Computed values

Task: estimate the HSE06 result for orthorhombic Mg3Cu2Zn in Cmmm (with the lattice vectors of Mg3Au2Zn).
Answer: computed electronic band gap 0.00 eV

Task: estimate the PBEsol result for rhombohedral LiSmS2 in R-3m (+1.12% [0001]/[11-20] shear strain).
Answer: mean nearest-neighbor separation 2.710 Å, d_min(Li–first shell) 2.697 Å and d_max from Li to its first coordination shell 2.739 Å

Q: What does PBEsol give for Ti2Cu2C in R-3m (on the lattice of Ti2Au2C)?
A: The computed electronic band gap is 0.00 eV.

Task: estimate the PET-MAD-S 1.6 (machine-learned potential) result for monoclinic Ta2NbCN2 in Cm.
Answer: G_VRH 201.8 GPa, Young's modulus (Voigt–Reuss–Hill average) 484.1 GPa, νH 0.199, longitudinal acoustic velocity (polycrystalline average) 6.581 km s⁻¹, polycrystalline shear wave velocity 4.034 km s⁻¹ and Debye temperature from elastic constants 595.4 K

Task: estimate the Stillinger-Weber (force field) result for CdZn3TeSe3 in Pm (remark: without LO-TO splitting).
Answer: top zone-centre optical mode 321 cm-1

Task: estimate the PBEsol result for rhombohedral WAg5 in R32.
Answer: bulk elastic modulus 152 GPa

Experiment gives SiC (3-layer polytype, F-43m) a highest zone-centre phonon of 795 cm⁻¹ (Raman).
Task: estimate the GFN1-xTB (tight binding) result for orthorhombic SiC in Imm2 (remark: without LO-TO splitting).
Answer: top zone-centre optical mode 832 cm-1

Task: estimate the PBEsol result for monoclinic Y2ZrC3 in C2/m.
Answer: D(E) averaged from about 0.4 eV below to about 0.4 eV above EF 0.629 states/eV per atom and highest phonon frequency at q = 0 for the cell used in the calculation 551.4 cm-1

Task: estimate the r2SCAN result for orthorhombic HfSi2GeO8 in Cmm2.
Answer: lowest optical phonon frequency at Γ (imaginary shown as negative) 68.10 cm-1

Q: What does LDA give for triclinic Ba2SrGa3 in P-1?
A: The computed electronic band gap is 0.00 eV.

Experiment gives unstrained BeGeN2 (Pmc21) a band gap of 4.9 eV (powder, diffuse reflectance).
Task: estimate the HSE03 result for BeGeN2 in I-42d (+0.8% biaxial strain in the (001) plane).
Answer: computed electronic band gap 4.23 eV

Task: estimate the PBEsol+SOC result for tetragonal CaZn3In in I4mm.
Answer: D(E) averaged from about 0.2 eV below to about 0.2 eV above EF 0.430 states/eV per atom

Q: What does r2SCAN+D3(BJ) give for monoclinic In4SeS3 in Cm (under biaxial strain of -0.5% in the (100) plane)?
A: The unit-cell parameter a is 16.70 Å, the lattice constant b is 3.896 Å, the unit-cell parameter c is 6.743 Å, the D_calc is 4.846 g/cm³, the mean nearest-neighbor separation is 2.535 Å and the d_min(S–first shell) is 2.516 Å.

Task: estimate the Hartree-Fock result for monoclinic Cd2Hg2SeS2Te in Pm (+2% uniaxial deformation along [010], cell otherwise fixed).
Answer: computed minimum direct band gap 6.075 eV

Task: estimate the r2SCAN result for rhombohedral Nb2Mn3Si in R-3m.
Answer: lowest optical phonon frequency at Γ (imaginary shown as negative) 151.2 cm-1

Task: estimate the PBEsol result for hexagonal CrC2 in P6/mmm (remark: not the ground state).
Answer: lowest optical phonon frequency at Γ (imaginary shown as negative) -588.9 cm-1